YTe2 [P4/nmm, #129] / optPBE-vdW (remark: doubtful: it includes the strain energy of another functional's geometry) / formation energy -1.2 eV per atom
ordered Hf0.5Zr0.5SSe [P21/m, #11], free-standing 2D crystal, 1L / PET-OMat-S+D3(BJ) (machine-learned potential) / formation energy -1.4 eV per atom
Mg2Y [I41/amd, #141] / r2SCAN / formation energy -0.1 eV per atom [lab value: Mg2Y (P63/mmc): formation enthalpy -0.1244 eV/atom (calorimetry)]
ordered HfSe0.75S0.25Te [Cm, #8] / LDA (remark: doubtful: it includes the strain energy of another functional's geometry) / formation energy -1.1 eV per atom
ordered Cd0.5Hg0.5BeTe2 [I-42m, #121] / PBEsol / formation energy -0.3 eV per atom
LiTaO2 [P63/mmc] / HSE06 (remark: doubtful: it includes the strain energy of another functional's geometry) / formation energy -2.5 eV per atom
HgPbSn4TeSSe4 [Cmmm] / PBEsol / formation energy -0.4 eV per atom
MgLaAgIn [F-43m, #216] / PBEsol / formation energy -0.4 eV per atom
β′-MoO3 [P21/c] / HSE06 (remark: doubtful: it includes the strain energy of another functional's geometry) / formation energy -1.9 eV per atom [lab value: MoO3 (orthorhombic, Pnma): formation enthalpy -745 kJ/mol (298 K)]
ordered Ga0.4Al0.6N [C2/m, #12] / r2SCAN / formation energy -0.9 eV per atom
ordered MgHf0.5Ti0.5O3 [R3, #146] / TPSS (remark: doubtful: it includes the strain energy of another functional's geometry) / formation energy -3.1 eV per atom
Co3Pt2NiSi3 [P3m1] / r2SCAN / formation energy -0.4 eV per atom